Calculated properties

crystal & space group & system & functional & remark & result & measured \\
\hline
GeSi$_{3}$C$_{3}$Sn & Pm, monoclinic & under uniaxial strain of +1.5% in the [001] direction & r2SCAN meta-GGA & - & V/N 14.1 A^3/atom & - \\
SrSbSe$_{2}$F & P4/nmm, tetragonal & (001) in-plane biaxial strain of -2.4% & revPBE+D3(BJ) & - & V/N 23.0 A^3/atom & - \\
Ga$_{2}$AlAs$_{3}$ & P6$_{3}$mc, hexagonal & - & optB88-vdW & - & ΔH$_{f}$ -0.43 eV/atom & - \\
MgCdZn$_{2}$Te$_{4}$ & Pm, monoclinic & (001) in-plane biaxial strain of -0.75% & PBE+D3 & - & hole effective mass (harmonic mean over directions) 0.238 m₀ & - \\
Bi$_{2}$OSCl$_{2}$ & P$\bar{4}$m2, tetragonal & - & r²SCAN+D4 & - & V/N 21.7 A^3/atom & - \\
CdAg$_{3}$ & I4/mmm, tetragonal & - & WC & - & DOS within ~0.2 eV of E$_{F}$ 0.262 states/eV per atom; average electron speed at the Fermi level 13.99 10⁵ m/s & - \\
Mg$_{3}$Cd$_{5}$S$_{7}$Se & P3m1, trigonal & - & HSE06@PBE & - & calculated electronic band gap 2.08 eV & - \\
simple cubic Sn & - & - & DFT (PBE) & - & ρ 6.679 g/cm3; mean NN distance 3.090 Å; unit-cell parameter a 3.090 Å; Sn-site bond length averaged over the 6 nearest neighbours 3.090 Å & Sn (white tin (β, body-centred tetragonal), I41/amd): density 7.3 g/cm³ \\
KYSn$_{2}$O$_{6}$ & P4/mmm, tetragonal & - & DFT (PBE) & - & ΔH$_{f}$ -2.02 eV/atom & - \\
Ta$_{2}$O$_{5}$ & Pmmn, orthorhombic & - & r2SCAN meta-GGA & - & calculated lowest direct band-gap energy E$_{dir}$ 3.320 eV & Ta2O5 (Amm2): band gap 4.0 eV (powder, diffuse reflectance) \\
ZrTiSn$_{2}$S$_{4}$Se$_{4}$ & P3m1, trigonal & - & LAK & doubtful: it includes the strain energy of another functional's geometry & ΔH$_{f}$ -0.95 eV/atom & - \\
Sn$_{4}$C$_{3}$Ge & P3m1, trigonal & - & DFT-LDA & - & DOS within ~0.2 eV of E$_{F}$ 0.237 states/eV per atom & - \\
BiPO4 & Cmcm & - & PBE0@PBE & - & calculated lowest direct band-gap energy E$_{dir}$ 6.259 eV & - \\
TaSbO$_{5}$ & Pmmm, orthorhombic & - & DFT (PBEsol) & - & lowest Γ-point phonon frequency excluding acoustic modes (imaginary reported as negative) -110.9 1/cm; average ε$_{∞}$ 5.005 & - \\
Fe2Co3Ni3 & P-4m2 & +4.5% shear strain between [110] and [001] & PET-OMat-S (machine-learned potential) & - & strain energy 9.621 meV per atom; τ$_{shear}$ 6.228 GPa & - \\
AlNbO$_{4}$ & Cmmm, orthorhombic & under uniaxial strain of +2% in the [001] direction & SevenNet-l3i5 (machine-learned potential) & - & V/N 10.7 A^3/atom & - \\